Ag5Pd4 in C2/m, -1.5% biaxial strain parallel to (001) by r2SCAN meta-GGA => a-axis lattice constant 8.785 Å, unit cell dimension b 3.978 Å, c-axis length 8.591 Å, calculated density 11.13 g/cm3, average nearest-neighbour interatomic distance 2.788 Å, shortest Ag nearest-neighbour distance 2.783 Å
ZrAg2Cs2Se4 in C222, C222 configuration, 50% heteroatomic pairs by r2SCAN meta-GGA => a-axis lattice constant 6.026 Å, unit cell dimension b 14.93 Å, c-axis length 6.273 Å, calculated density 5.229 g/cm3, average nearest-neighbour interatomic distance 2.847 Å
C7H8O2Te in P-1, +0.75% [010] uniaxial strain by HSE06+D3 => a-axis lattice constant 7.882 Å, unit cell dimension b 8.088 Å, c-axis length 8.097 Å, calculated density 2.094 g/cm3, average nearest-neighbour interatomic distance 1.201 Å, shortest O nearest-neighbour distance 1.236 Å
AgHg2InSe4 in Fmm2 by r2SCAN meta-GGA => a-axis lattice constant 8.730 Å, unit cell dimension b 8.733 Å, c-axis length 12.12 Å, calculated density 6.756 g/cm3, average nearest-neighbour interatomic distance 2.635 Å
Al4CuRu in C2/m by r2SCAN meta-GGA => a-axis lattice constant 8.885 Å, unit cell dimension b 3.170 Å, c-axis length 6.285 Å, calculated density 5.461 g/cm3, average nearest-neighbour interatomic distance 2.581 Å, conventional unit cell angle β 110.6 degrees
alpha-diarsenic tritelluride, +2% [001] uniaxial strain by r²SCAN+D3(BJ) => a-axis lattice constant 14.52 Å, unit cell dimension b 3.999 Å, c-axis length 10.15 Å, calculated density 6.023 g/cm3, average nearest-neighbour interatomic distance 2.701 Å, shortest As nearest-neighbour distance 2.640 Å; vs measured: As2Te3 (C2/m): a = 14.4 Å (300 K, on the paper's own axes); unstrained As2Te3 (C2/m): density = 6 g/cm³ (300 K)
MgCdTe2 in Amm2, +3% uniaxial strain along [010] by HSE06 hybrid DFT => a-axis lattice constant 4.653 Å, unit cell dimension b 9.602 Å, c-axis length 12.78 Å, calculated density 4.559 g/cm3, average nearest-neighbour interatomic distance 2.819 Å, shortest Te nearest-neighbour distance 2.801 Å
TaMo4Se10 in P1, at 4.5 GPa by r²SCAN+D3(BJ) => a-axis lattice constant 5.721 Å, unit cell dimension b 6.351 Å, c-axis length 8.736 Å, calculated density 7.863 g/cm3, average nearest-neighbour interatomic distance 2.510 Å, shortest Ta nearest-neighbour distance 2.535 Å
dimanganese nitride (Mn2N) in P-31m, 120° spin structure by DFT (PBEsol) => a-axis lattice constant 4.668 Å, c-axis length 4.414 Å, calculated density 7.410 g/cm3, average nearest-neighbour interatomic distance 1.904 Å; vs measured: Mn2N (phase not stated): density = 6.572 g/cm³ (X-ray density)
Co2AgCuAl6 in P3m1, at 6 GPa by r2SCAN meta-GGA => a-axis lattice constant 4.019 Å, c-axis length 10.01 Å, calculated density 5.351 g/cm3, average nearest-neighbour interatomic distance 2.369 Å, shortest Co nearest-neighbour distance 2.306 Å, maximum distance from Co to its first-shell neighbors 2.750 Å
PbNiLu in P63mc by r2SCAN meta-GGA => a-axis lattice constant 4.481 Å, c-axis length 7.094 Å, calculated density 11.87 g/cm3, average nearest-neighbour interatomic distance 2.734 Å, shortest Pb nearest-neighbour distance 2.668 Å, maximum distance from Pb to its first-shell neighbors 3.201 Å
Co6SiGe3 in Cm by r2SCAN meta-GGA => a-axis lattice constant 11.67 Å, unit cell dimension b 3.824 Å, c-axis length 6.629 Å, calculated density 8.174 g/cm3, average nearest-neighbour interatomic distance 2.294 Å, conventional unit cell angle β 124.6 degrees
Zn2Si2As3P in C2 by r2SCAN meta-GGA => a-axis lattice constant 12.11 Å, unit cell dimension b 5.557 Å, c-axis length 5.537 Å, calculated density 4.423 g/cm3, average nearest-neighbour interatomic distance 2.327 Å, conventional unit cell angle β 116.8 degrees
Mn3Co in P4/nmm by DFT (PBEsol) (remark: doubtful) => a-axis lattice constant 2.436 Å, c-axis length 13.85 Å, calculated density 9.047 g/cm3, average nearest-neighbour interatomic distance 2.417 Å
Pt3CoCa2 in C2/m by DFT (PBEsol) => a-axis lattice constant 8.816 Å, unit cell dimension b 5.409 Å, c-axis length 5.160 Å, calculated density 11.55 g/cm3, average nearest-neighbour interatomic distance 2.722 Å, conventional unit cell angle β 122.2 degrees
In4SiO8 in C2/m, under an applied pressure of 12 GPa by r2SCAN meta-GGA => a-axis lattice constant 12.58 Å, unit cell dimension b 3.101 Å, c-axis length 9.701 Å, calculated density 6.738 g/cm3, average nearest-neighbour interatomic distance 1.935 Å, shortest Si nearest-neighbour distance 1.682 Å
Au2AgSn in P4/mmm by DFT (PBEsol) => a-axis lattice constant 3.595 Å, c-axis length 5.789 Å, calculated density 13.78 g/cm3, average nearest-neighbour interatomic distance 2.846 Å
BaCa4Te3Se2 in Cm, +1.2% biaxial strain in the (010) plane by HSE06 hybrid DFT => a-axis lattice constant 15.10 Å, unit cell dimension b 4.435 Å, c-axis length 11.15 Å, calculated density 4.280 g/cm3, average nearest-neighbour interatomic distance 3.098 Å, shortest Se nearest-neighbour distance 2.994 Å
Cu2ZnGeTe4 in I-42m by r2SCAN meta-GGA => a-axis lattice constant 6.025 Å, c-axis length 11.99 Å, calculated density 5.919 g/cm3, average nearest-neighbour interatomic distance 2.580 Å, shortest Cu nearest-neighbour distance 2.554 Å, maximum distance from Cu to its first-shell neighbors 2.554 Å; vs measured: a = 5.999, c = 11.918 Å (powder X-ray diffraction), density = 6.067 g/cm³ (stannite, 300 K, X-ray)
In3Al2B3P8 in P222, -1% biaxial strain in the (010) plane by r2SCAN meta-GGA => a-axis lattice constant 5.166 Å, unit cell dimension b 5.309 Å, c-axis length 10.70 Å, calculated density 3.842 g/cm3, average nearest-neighbour interatomic distance 2.169 Å, shortest P nearest-neighbour distance 1.999 Å
PdVTa4 in Amm2, +3% [100] uniaxial strain by r2SCAN meta-GGA => a-axis lattice constant 3.345 Å, unit cell dimension b 4.596 Å, c-axis length 13.14 Å, calculated density 14.49 g/cm3, average nearest-neighbour interatomic distance 2.720 Å, shortest Ta nearest-neighbour distance 2.658 Å
InAlGa2Cu4Pd4Zr4 in I-42m by r2SCAN meta-GGA => a-axis lattice constant 6.321 Å, c-axis length 12.88 Å, calculated density 8.554 g/cm3, average nearest-neighbour interatomic distance 2.697 Å
AuNaCaGeS4 in C2, -3% biaxial strain parallel to (010) by HSE06 hybrid DFT => a-axis lattice constant 9.090 Å, unit cell dimension b 7.245 Å, c-axis length 6.769 Å, calculated density 4.167 g/cm3, average nearest-neighbour interatomic distance 2.363 Å, shortest Ca nearest-neighbour distance 2.885 Å
VInCaF6 in P312 by HSE06 hybrid DFT => a-axis lattice constant 5.743 Å, c-axis length 5.788 Å, calculated density 3.212 g/cm3, average nearest-neighbour interatomic distance 2.085 Å
CFN in Imm2, at 3 GPa by r²SCAN+D3(BJ) (remark: doubtful) => a-axis lattice constant 3.352 Å, unit cell dimension b 4.518 Å
Hg2Cd4S5Se in P3m1 by r2SCAN meta-GGA => a-axis lattice constant 4.209 Å, c-axis length 20.56 Å, calculated density 5.737 g/cm3, average nearest-neighbour interatomic distance 2.567 Å
Pt2Al in P63/mmc by r2SCAN meta-GGA => a-axis lattice constant 4.294 Å, c-axis length 5.538 Å, calculated density 15.66 g/cm3, average nearest-neighbour interatomic distance 2.576 Å
Cu3Co2 in R-3m by r2SCAN meta-GGA => a-axis lattice constant 2.500 Å, c-axis length 30.91 Å, calculated density 9.187 g/cm3, average nearest-neighbour interatomic distance 2.467 Å
Fe2NbMg in Fm-3m by r2SCAN meta-GGA => a-axis lattice constant 6.242 Å, calculated density 6.253 g/cm3, average nearest-neighbour interatomic distance 2.703 Å
Al2InP3 in C2/m, under an applied pressure of 0.5 GPa by r2SCAN meta-GGA => a-axis lattice constant 13.51 Å, unit cell dimension b 3.932 Å, c-axis length 11.30 Å, calculated density 3.238 g/cm3, average nearest-neighbour interatomic distance 2.320 Å, shortest In nearest-neighbour distance 2.553 Å
HgPbCdMgSe4 in I-4 by HSE06 hybrid DFT => a-axis lattice constant 6.281 Å, c-axis length 12.54 Å, calculated density 5.777 g/cm3, average nearest-neighbour interatomic distance 2.659 Å, shortest Se nearest-neighbour distance 2.594 Å, maximum distance from Se to its first-shell neighbors 2.936 Å
Zn2MgO3 in I-4m2 by r2SCAN meta-GGA => a-axis lattice constant 3.236 Å, c-axis length 13.56 Å, calculated density 4.748 g/cm3, average nearest-neighbour interatomic distance 1.970 Å